Calculated properties

Formula, Space group, Case, Method, Remark, Result, experiment
CdHg4SeTe4, R3m, -, Stillinger-Weber (force field), -, volume per atom 32.6 A^3/atom, -
Mg2Zn2CdO5, Cm, -, r²SCAN, -, ρ 4.909 g cm⁻³; nearest-neighbor distance averaged over all atoms 1.988 Å; unit-cell parameter a 17.18 Å; length of lattice vector b 3.275 Å; length of lattice vector c 4.644 Å; β (conventional cell) 105.7 deg, -
PbZn3Se3Te, Pmm2, -, HISS, without LO-TO splitting, maximum zone-center phonon frequency (no LO-TO splitting) 219 cm⁻¹, -
Na3Cu2AuC6, C2/m, -, HSE, -, calculated band gap 2.07 eV, -
RbNa2H3, Immm, -, r2SCAN+D3(BJ), -, enthalpy of formation -0.29 eV atom⁻¹, -
HfZr2Rh, P4/mmm, -, r²SCAN, -, ρ 9.620 g cm⁻³; nearest-neighbor distance averaged over all atoms 2.908 Å; unit-cell parameter a 3.304 Å; length of lattice vector c 7.336 Å; average Rh-site bond length (8 nearest neighbors) 2.842 Å, -
L12 TaRh3, Pm-3m, -1.2% uniaxial strain along [001], LDA, -, volume per atom 13.9 A^3/atom, unstrained TaRh3 (Pm-3m): volume 14.38 Å³/atom (diffraction)
Zr3Hf2TiGe2Si, Amm2, -, GGA-PBEsol, -, calculated band gap 0.00 eV, -
Nb2AuC, P63/mmc, -, LDA, -, average DOS within approximately ±0.2 eV of the Fermi level 0.501 states/eV per atom, -
A15 Ti3Pt, -, -, r2SCAN+SOC, -, volume per atom 15.8 A^3/atom, volume 15.91 Å³/atom (diffraction)
InB2AlN4, I-4, -, GGA-PBEsol, -, polycrystalline transverse sound velocity 5.327 km/s; Debye temperature (elastic) 854.3 K, -
Rb2TeBr6, I4/m, -, SevenNet-l3i5 (machine-learned potential), -, volume per atom 38.6 A^3/atom, -
KGeP, P3m1, -, r²SCAN, -, "min. optical phonon freq. at Γ (imag. as negative) 99.91 cm⁻¹; direction-averaged lattice contribution to the thermal conductivity at 300 K 6.935 W m-1 K-1; lattice thermal conductivity perpendicular to the c axis at 300 K 8.150 W m-1 K-1; κL,c(300 K) 4.504 W m-1 K-1; mean κ_lat of the monoisotopic crystal at T = 300 K 7.244 W m-1 K-1", -
Cu2Sn2AsBiSb2, C2, -, GGA-PBEsol, without LO-TO splitting, maximum zone-center phonon frequency (no LO-TO splitting) 265 cm⁻¹, -
CaMgAu2Zn, F222, -, WC, -, average DOS within approximately ±0.4 eV of the Fermi level 0.422 states/eV per atom, -
Mg2Cu2SnSb, P-4m2, -, GGA-PBEsol, -, volume per atom 19.4 A^3/atom, -
AgAu2TeSe3I, Cm, -1.5% uniaxial strain along [001], r2SCAN+SOC, -, calculated direct band gap 0.842 eV, -
MoTlOCl4, C2, +0.75% biaxial strain in the (100) plane, r2SCAN+rVV10, -, min. optical phonon freq. at Γ (imag. as negative) 32.87 cm⁻¹, -
Pt3Al, R-3m, -, HSE12s, -, volume per atom 14.5 A^3/atom, -
InGa5P3Bi3, P3m1, -, MACE-MPA-0 (machine-learned potential), -, enthalpy of formation -0.07 eV atom⁻¹, -
TaNb2Mo5, I4/mmm, "-1.5% biaxial strain in the (001) plane, other dimensions held", PET-OMat-S (machine-learned potential), -, strain energy 12.65 meV/atom; average in-plane stress (tensile positive) -8.444 GPa, -
GaAlAsSb, Pmm2, -1% biaxial strain in the (001) plane, PET-OMAD-S (machine-learned potential), -, volume per atom 25.5 A^3/atom, -
SrRuP, P4/nmm, -, GGA-PBEsol, -, K0 44 GPa, -
fergusonite LaNbO4, C2/c, "+2.4% biaxial strain in the (001) plane, other dimensions held", r²SCAN, without LO-TO splitting, maximum zone-center phonon frequency (no LO-TO splitting) 796 cm⁻¹, "unstrained LaNbO4 (monoclinic fergusonite, C2/c): highest zone-centre phonon 803.4 cm⁻¹ (powder, 300 K, Raman spectroscopy)"